LaPt₂Sn₂ intermetallic [#139] was studied in MACE-MPA-0 (machine-learned potential), where its volume equals 23.5 Å3/atom.

Experiment gives LaIrSi (P213) a volume of 21.47 Å³/atom (diffraction). Within BEEF-vdW, LaIrSi [P4/nmm] is found to have a volume of 21.5 Å3/atom.

Pd₂CuSn₄ intermetallic [#166] was studied in HSEsol, where its volume equals 20.1 Å3/atom.

When unstrained MoP (P-6m2) is measured, the volume is 14.35 Å³/atom (diffraction). MoP [P-6m2] (+1% biaxial strain in the (11-20) plane) was studied in PBEsol, where its volume equals 14.3 Å3/atom.

GaPOS₃ [#1] was studied in LDA, where its volume equals 19.5 Å3/atom.

Within r2SCAN, Al5N2PAs2 [R3m] is found to have a volume of 17.0 Å3/atom.

Within HSE06, Sc3GaAlN5 [I4mm] is found to have a volume of 10.4 Å3/atom.

the palladium silicide Pd₄Si [#65] was studied in LDA, where its volume equals 14.5 Å3/atom.

B₂NP [#26] (biaxially strained by -2.4% in the (100) plane) was studied in r2SCAN, where its volume equals 8.3 Å3/atom.

Within r2SCAN, RhPt₄Al₅ intermetallic [#83] is found to have a volume of 14.2 Å3/atom.

Within HSE06, Zr₂CuPdAl₂ intermetallic [#12] is found to have a volume of 16.8 Å3/atom.

TaW₂Mo intermetallic [#44] was studied in AM05, where its volume equals 16.0 Å3/atom.

Within PBEsol, CaAl2Si2-type BaMg₂As₂ is found to have a volume of 26.4 Å3/atom.

Within PBEsol, ScSbS₂ [#1] is found to have a volume of 24.0 Å3/atom.

In experiments on SrO2 (I4/mmm) at ambient pressure, the volume is 13.76 Å³/atom (diffraction). Within PBEsol, the strontium oxide SrO₂ [#71] (5 GPa) is found to have a volume of 14.2 Å3/atom.

Within PET-MAD-S 1.6 (machine-learned potential), the rubidium cadmium zinc fluoride Rb₂CdZnF₆ [#225] is found to have a volume of 15.4 Å3/atom.